Ce2O2Te(101) surface (I4/mmm), 3.9 Å film by PBE+D3(BJ) => work function 1.87 eV
VB, (001) film, about 9 Å thick, with W for the outermost V by r2SCAN => work function 4.29 eV
Cu2STe (P4mm), sheet, 4 layers by PBE+D3(BJ) (remark: doubtful) => work function 4.83 eV
MoSTe (P63mc), sheet, 3 layers by r2SCAN+rVV10 => work function 3.37 eV
B2 NiAl(110) surface, 12.2 Å film by PBEsol => work function 4.85 eV; vs lab value: work function 4.81 eV (CsCl structure (B2), (110) face, photoemission low-energy cutoff)
NbC, slab cut parallel to the (110) plane, about 13 Å thick, with W for the outermost Nb by RPBE => work function 4.57 eV
HfFe6Ge6 (P6/mmm), (10-11) surface, 7.5 Å film by PBEsol (remark: not the ground state) => work function 4.65 eV
In, (001) film, about 12 Å thick by WC => work function 3.97 eV
PtPdGeSi(010) surface (P2_1/m), 7.2 Å film by LDA => work function 5.01 eV
PtNiCu2 (Cm), (010) surface, 6.6 Å film by PBEsol => work function 4.76 eV
L21 Co2MnGa(110) surface, 8.0 Å film by PBEsol => work function 4.77 eV
Ca2AgSi, slab cut parallel to the (010) plane, about 8 Å thick (on the ordered crystal's own axes), with Cd for the outermost Ag by LDA => work function 3.02 eV